[GGA-PBEsol] Ta2RuV2N5 (P3m1): computed band gap = 0.00 eV
[PET-OMat-S (machine-learned potential)] Mg3Hf2Ru (P4/mmm): volume = 20.8 Å³/atom
[HSE] chalcopyrite CuInSe2 (I-42d), +0.8% uniaxial strain along [110]: computed smallest direct gap = 0.763 eV; vs lab value: unstrained CuInSe2 (chalcopyrite, I-42d): band gap 1.0 eV (298 K)
[r²SCAN] Pb3Sn3Se2Te4 (C2/m), +1.5% biaxial strain in the (010) plane: energy relative to the unstrained cell = 3.121 meV/atom, mean in-plane stress, positive in tension = 1.003 GPa
[HSE] CrIr5 (P-62m): lowest optical phonon at the zone centre (negative if imaginary) = 112.2 cm⁻¹
[r²SCAN] MgBe2As2 (P-3m1): shear modulus (Hill average) = 52.37 GPa, Young's modulus (Hill average) = 129.7 GPa, elastic constant C11 = 180.7 GPa, elastic constant C12 = 41.86 GPa, elastic constant C13 = 33.54 GPa
[PBEsol0] BaZrSb2O8 (P-3m1), on the lattice of BaZrP2O8: lowest optical phonon at the zone centre (negative if imaginary) = -210.7 cm⁻¹
[MACE-MPA-0 (machine-learned potential)] LiAg2La3O6 (C2/m) (remark: without LO-TO splitting): highest zone-center phonon frequency = 616 cm-1
[r²SCAN] Ag2SOH2 (Pmn2_1): hole mass (harmonic mean over directions) = 0.776 m_e
[SevenNet-l3i5 (machine-learned potential)] PtNi5Sn2 (I4/mmm): shear modulus (Hill average) = 53.62 GPa, Young's modulus (Hill average) = 144.4 GPa, elastic constant C11 = 239.2 GPa, elastic constant C12 = 114.5 GPa, elastic constant C13 = 127.6 GPa, elastic constant C33 = 194.4 GPa
[r²SCAN+rVV10] InGeCrF6 (P3), on the lattice of InSnCrF6 (remark: doubtful; without LO-TO splitting): highest zone-center phonon frequency = 567 cm-1
[GGA-PBEsol] AgAlSTe (I2_12_12_1): mean electron effective mass = 0.17 m_e
[WC] MnFeAl2 (Fm-3m): density of states within about 0.2 eV of the Fermi level = 1.147 states/eV per atom, mean Fermi velocity = 2.206 10⁵ m/s, spin polarisation near the Fermi level = -83.52 %, largest spin moment on one atom = 2.072 μB
[SOGGA] Ta4GaC2As (P-6m2): density of states within about 0.2 eV of the Fermi level = 0.317 states/eV per atom
[r²SCAN+rVV10] LaMnAsO6 (P312), on the lattice of LaMnSbO6: net magnetic moment = 0.33 μB/atom
[r²SCAN] Sn2HfO4 (P4_2/mbc): formation energy = -2.35 eV/atom
[r²SCAN+D3(BJ)] Ba2Mg2O2SeTe (P3m1): computed band gap = 2.76 eV
[GGA-PBEsol] Zr2Tl (I4/mmm): lowest optical phonon at the zone centre (negative if imaginary) = 127.0 cm⁻¹
[PBEsol+SOC] Gd2BiO2 (I4/mmm), +1% uniaxial strain along [001], other dimensions held: computed band gap = 0.00 eV
[HSE] Ba2SrTl2AsP3 (Cm) (remark: doubtful): computed smallest direct gap = 0.543 eV
[DSH] Li2ZnSiSe2S2 (C2): computed smallest direct gap = 4.711 eV
[PET-OMAD-S (machine-learned potential)] Al3P2As (Imm2), -1.6% biaxial strain in the (001) plane: volume = 20.9 Å³/atom
[GGA-PBEsol] C40 CrSi2 (P6222), -2% biaxial strain in the (0001) plane (remark: without LO-TO splitting): highest zone-center phonon frequency = 500 cm-1; vs lab value: unstrained CrSi2 (P6422): highest zone-centre phonon 456 cm⁻¹ (single crystal, 295 K, circularly polarised Raman)
[HSE] BaPtO3 (Cmcm), on the lattice of SrPtO3: computed smallest direct gap = 2.455 eV
[r²SCAN] RbB2NbO6 (R-3): density = 3.730 g/cm³, mean distance to the nearest neighbour = 1.597 Å, lattice constant a = 5.145 Å, lattice constant c = 17.24 Å, mean distance from the Rb site to its 6 nearest neighbours = 3.044 Å
[LDA] stibnite Sb2S3 (Pnma), +1.5% biaxial strain in the (001) plane: energy relative to the unstrained cell = 2.314 meV/atom, mean in-plane stress, positive in tension = 1.080 GPa
[GGA-PBEsol] Sn3Ge4C (P3m1), +2% uniaxial strain along [0001], other dimensions held: lowest optical phonon at the zone centre (negative if imaginary) = 35.27 cm⁻¹
[BLYP] Pt2NiAl3 (R3m), +1% biaxial strain in the (11-20) plane: density of states within about 0.2 eV of the Fermi level = 0.455 states/eV per atom
[r²SCAN+SOC] InGa3As4 (Pm): formation energy = -0.41 eV/atom
[LDA (VWN)] AgRuGa (Pmmm) (remark: doubtful): mean Fermi velocity = 5.127 10⁵ m/s
[r²SCAN] zinc-blende HgTe: lattice constant a = 6.579 Å, density = 7.655 g/cm³, mean distance to the nearest neighbour = 2.849 Å, shortest distance from Hg to its first shell of neighbours = 2.849 Å, longest distance from Hg to its first shell of neighbours = 2.849 Å; vs lab value: a = 6.461 Å (zinc-blende), density 8.2 g/cm³ (300 K)
[GGA-PBEsol] zinc-blende ZnSe (F-43m), +1.5% uniaxial strain along [111]: volume = 22.6 Å³/atom; vs lab value: unstrained ZnSe (F-43m): volume 22.76 Å³/atom (diffraction)